Calculations on VOCl (C2/m) with TM yield a density of states within about 0.2 eV of the Fermi energy of 0.431 states/eV per atom, a near-E_F spin polarization of 100 % and a largest local spin magnetic moment μ_spin of 1.908 μB. Experiment gives VOCl (Pmmn) an ordered moment of 1.3 μB (for V, roughly, at 2 K, by neutron diffraction, on a powder).
With r²SCAN, we obtain for tetragonal ordered Mg₀.₅Zn₀.₅Te (P4̄m2) (3 + 3 superlattice) a density of 4.605 g/cm^3, a nearest-neighbor distance averaged over all atoms of 2.715 angstrom, an a-axis length of 4.431 angstrom, a unit cell dimension c of 19.00 angstrom, a mean interatomic distance between zinc and its 4 nearest neighbouring atoms of 2.668 angstrom and a mean interatomic distance between magnesium and its 4 nearest neighbouring atoms of 2.780 angstrom.
With HSE12s, we obtain for tetragonal Ta₂HfN (P4/nmm) an average volume per atom of 15.1 Å³ per atom.
Calculations on tetragonal ordered Cs₁.₅Rb₀.₅Se (P4̄m2) with optPBE-vdW yield a lowest zone-centre optic mode frequency (negative when imaginary) of 39.12 cm⁻¹.
With HSE, we obtain for NiAs-type SnPt (+1.6% biaxial strain in the (11-20) plane) (remark: without LO-TO splitting) a highest optical phonon frequency at Γ of 179 cm⁻¹.
With HSE06+D3(BJ), we obtain for triclinic AsSe₃S₂F (P1) a ΔH_f of -0.37 eV atom⁻¹.
With MACE-MPA-0 (machine-learned potential), we obtain for rhombohedral Pb₃Mg₂S₃Se₂ (R3̄m) (+2% biaxial strain in the (10-10) plane) a total energy per atom referenced to zero strain of 5.141 meV per atom and an average in-plane stress (tensile positive) of 1.657 GPa.
Calculations on PbCd2Hg2Se5 (I-4m2) with SCAN0 yield a computed E_g^dir of 1.377 eV.